Simulation summary

1. HgCu2SiSe4 in I-4, Ga_Si center, 1 out of 4: vdW-DF (remark: doubtful: it includes the strain energy of another functional's geometry) substitutional energy -0.63 eV
2. LiAgH4N2 in Fdd2: PBE calculated electronic band gap 2.78 eV
3. hcp yttrium in P6_3/mmc, (0001) facet, 13.9 Å thin film: WC WF 3.31 eV [lab value: Y (P63/mmc): work function 3.1 eV (photoelectric measurement)]
4. Al2InScO6 in R3, neutral V_In center, 40-atom simulation cell: LDA total spin magnetic moment of the cell 3 Bohr magnetons, highest spin moment of any atom 0.518 Bohr magnetons
5. Mo2WS4Se2 in Cm: PBE+D3(BJ) average interlayer spacing 6.144 Å
6. Al4Ga4PNSb6 in I-42m: PBEsol formation energy from the elements -0.04 eV atom⁻¹
7. La2Sb in I4/mmm, Pb_Sb center, 1 out of 10: MACE-MPA-0 (machine-learned potential) substitutional energy 1.27 eV
8. Ga6Te3SeS2, sheet: r2SCAN (remark: doubtful) electron affinity χ 4.11 eV